Calculated properties

Ta2O5 (Cm) by GGA-PBEsol => calculated bandgap 3.07 eV [experiment: Ta2O5 (phase not stated): band gap = 4.2 eV (300 K)]
rhombohedral ordered PbS₀.₅Se₀.₅ (R3̄m, rhombohedral) by LDA (remark: doubtful: it includes the strain energy of another functional's geometry) => ΔE relative to the Pmm2 configuration -13.16 meV per atom
HfSi5N8 (Pm) by r²SCAN (remark: doubtful) => electron effective mass m* 1.43 m0
trigonal ordered In₀.₅Al₀.₅Sb (P3m1, trigonal) by LDA => wavenumber of the lowest-lying optical phonon at the Brillouin zone centre (negative if imaginary) 37.23 1/cm
cubic GaN, +1.2% biaxial strain in the (110) plane by GGA-PBEsol => crystal density 6.011 g cm⁻³, mean nearest-neighbor separation 1.953 Å, shortest bond length from Ga to its first coordination sphere 1.953 Å, longest Ga bond length in the first coordination shell 1.964 Å, out-of-plane strain ε⊥ for the (110) orientation -0.635 % [experiment: unstrained GaN (zincblende, F-43m): density = 6.095 g/cm³]
B2 ScRu (Pm-3m) by GGA-PBE => DOS within ~0.2 eV of EF 0.875 states/eV per atom, average Fermi velocity 5.403 10⁵ m/s
orthorhombic TiAlAs (Fdd2, orthorhombic), +3.6% biaxial strain in the (001) plane, other dimensions held by optB88-vdW => DOS within ~0.2 eV of EF 0.387 states/eV per atom, energy relative to the unstrained structure 35.81 meV per atom, mean in-plane stress (negative in compression) 9.157 GPa
elpasolite Cs₂LiYCl₆ (Fm3̄m, cubic), at 3 GPa by GGA-PBE (remark: without LO-TO splitting) => maximum zone-center phonon frequency (no LO-TO splitting) 300 1/cm
NbSSe, 2D sheet, +1.5% biaxial strain in its plane by GFN1-xTB (tight binding) => DOS within ~0.2 eV of EF 1.562 states/eV per atom, energy relative to the unstrained structure 3.267 meV per atom, average in-plane stress (tensile positive) 1.025 N/m
monoclinic ordered In₀.₃₇₅Al₀.₆₂₅Sb (Cm, monoclinic) by CHGNet 0.3.0 (machine-learned potential) => volume 32.3 Å3/atom
Li2Co3B2 (Pbam) by GGA-PBE => unit cell dimension a 5.503 Å, lattice parameter b 8.779 Å, unit-cell parameter c 2.637 Å
monoclinic CoIrSi₂ (P2₁, monoclinic) by MACE-MPA-0 (machine-learned potential) => ΔHf -0.60 eV per atom
cubic CdSO₄ (F4̄3m, cubic), at 1.5 GPa by MACE-MPA-0 (machine-learned potential) => volume 24.1 Å3/atom [experiment: CdSO4 (Pmn21) at ambient pressure: volume = 12.12 Å³/atom (diffraction)]
tetragonal perovskite BaTiO₃, -1% uniaxial strain along [001] by vdW-DF-C09 => volume 12.7 Å3/atom [experiment: unstrained BaTiO3 (P4mm): volume = 12.86 Å³/atom (diffraction)]
tetragonal ordered In₀.₈Ga₀.₂Sb₀.₂As₀.₈ (I4̄m2, tetragonal) by PET-OMAD-S (machine-learned potential) => Voigt–Reuss–Hill shear modulus 24.03 GPa, E_VRH 62.51 GPa, elastic modulus C11 89.23 GPa, elastic modulus C12 25.90 GPa, elastic modulus C13 42.03 GPa, elastic modulus C33 71.76 GPa
wurtzite CdTe (P63mc), +0.5% uniaxial strain along [1-100] by Stillinger-Weber (force field) (remark: without LO-TO splitting) => maximum zone-center phonon frequency (no LO-TO splitting) 170 1/cm [experiment: unstrained CdTe (F-43m): highest zone-centre phonon = 141 cm⁻¹ (Raman scattering)]